First-principles data

Ba2TiPbO6 (P4/mmm)
functional: SevenNet-0 (machine-learned potential)
C44: 73.05 GPa

L10 PdZn, [001] axis strained uniaxially by -0.8%
functional: DFT-PBEsol
V/N: 13.7 Å³/atom
experimental value: unstrained PdZn (P4/mmm): volume 14.06 Å³/atom (diffraction)